When the AlCo₆Si (112) surface (No. 123) is calculated with r2SCAN meta-GGA, the E_vac − E_F is 4.93 eV.
We ran r2SCAN meta-GGA on ordered Ta₀.₅Nb₀.₅O₂ (No. 88) and found that its bulk modulus B is 247 GPa.
We ran HSE06 hybrid DFT on W₈Al₁₅NiO₄₈ (No. 5) and found that its theoretical energy band gap is 2.37 eV.
We ran r2SCAN+rVV10 on the ZrAsTe (010) surface (No. 71) and found that its E_surf is 0.58 J m-2.
We ran r2SCAN meta-GGA on Ti₃La₄O₁₂ (No. 148) and found that its cell volume per atom is 12.3 Å³/atom. Experiment gives it a volume of 12.33 Å³/atom (diffraction).
When V₂ScK₂RbO₈ (No. 164) is calculated with r2SCAN meta-GGA, the modulus of elasticity in shear is 37 GPa and the Young modulus is 91 GPa.
We ran r2SCAN meta-GGA on HfMoTc2 (Fm-3m) and found that its formation energy is -0.32 eV per atom.
When MgFe₂O₄ (magnesium ferrite) (No. 227) is calculated with HSE06 hybrid DFT, the cell volume per atom is 10.8 Å³/atom. As measured, it has a volume of 10.43 Å³/atom (diffraction).
When ScNi₂SbO₆ (No. 146) is calculated with r2SCAN+U+rVV10, the cell volume per atom is 10.8 Å³/atom.
When AuSrP (No. 194) is calculated with HSE06 hybrid DFT, the cell volume per atom is 23.1 Å³/atom.
When Ga on Zn's site in ZnMo2O7 (P21) is calculated with the study of a defect in HSE06 (with r2SCAN's lattice and size correction), the acceptor transition level of the defect above the valence band maximum (HSE06) is 4.53 eV, the deepest defect energy level above the VBM or below the CBM, whichever is closer (DFT-HSE06) is 1.06 eV and the E_C − E_D of the dopant (HSE06) is 1.06 eV.
We ran derived from HSE06, and from the study of self-trapping (r2SCAN, with the carrier's self-interaction removed), with any spin-orbit correction on defect chalcopyrite zinc thiogallate and found that its theoretical band gap (including any spin-orbit correction) minus the self-trapped hole level depth is 2.81 eV.
When RhRu₂ (No. 63) is calculated with r2SCAN meta-GGA, the α_V/3 at room temperature (r2SCAN, full QHA) is 7.0 10⁻⁶/K and the percentage of the positive CTE contribution offset by negative-Grüneisen modes at room temperature (r2SCAN) is 0.00 %.
We ran HSE06 hybrid DFT on Pb5O4(SO4) (P21/c) and found that its theoretical lowest direct bandgap is 3.56 eV, its ρ is 7.51 g/cm3 and its decomposition energy ΔE_d (compound minus competing phases) is -5 meV/atom. Experimentally, it has a density of 8.15 g/cm³.
When the GaTi₂Si₃ (001) surface (No. 38) is calculated with r2SCAN meta-GGA, the E_surf is 1.87 J m-2.
When MoSb2O6 (Fmm2) is calculated with r2SCAN+rVV10, the cell volume per atom is 14.0 Å³/atom. When MoSb2O6 (P-1) is measured, the volume is 14.04 Å³/atom (diffraction).
When Sr₂BaSiO₅ (No. 140) is calculated with HSE06 hybrid DFT, the theoretical energy band gap is 5.43 eV.
When beta-iron(II) selenide (No. 129) is calculated with r2SCAN+rVV10, the energy per unit area required to peel a layer from the bulk is 20.12 meV/Å^2.
We ran the study of doping limits (r2SCAN, against HSE06's band edges) on orthorhombic CaTiO3 (Pnma) and found that its n-type doping limit (E_CBM − E_F) is -1.00 eV.
When the WV (111) surface (No. 65) is calculated with r2SCAN meta-GGA, the E_surf is 3.12 J m-2.
We ran the single-layer tool (HSE06, on r2SCAN+D4's structure) on tetradymite-type Sb₂Te₂Se and found that its isolated monolayer bandgap (HSE06) is 1.02 eV.
When the SnHgLi₂Te₄ (101) surface (No. 121) is calculated with r2SCAN+rVV10, the E_surf is 0.32 J m-2.
We ran r2SCAN with spin-orbit coupling on Na2Sn2Se3 (I213) and found that its valence-band-edge spin splitting calculated with r²SCAN is 99 meV, its r2SCAN spin splitting at the conduction band minimum is 247 meV and its ΔE_valley (VBM, r2SCAN) is 99 meV.
When the Ni₂CaAs₂ (103) surface (No. 139) is calculated with r2SCAN meta-GGA, the meta-GGA (r2SCAN) adsorption energy for *F is -1.377 eV.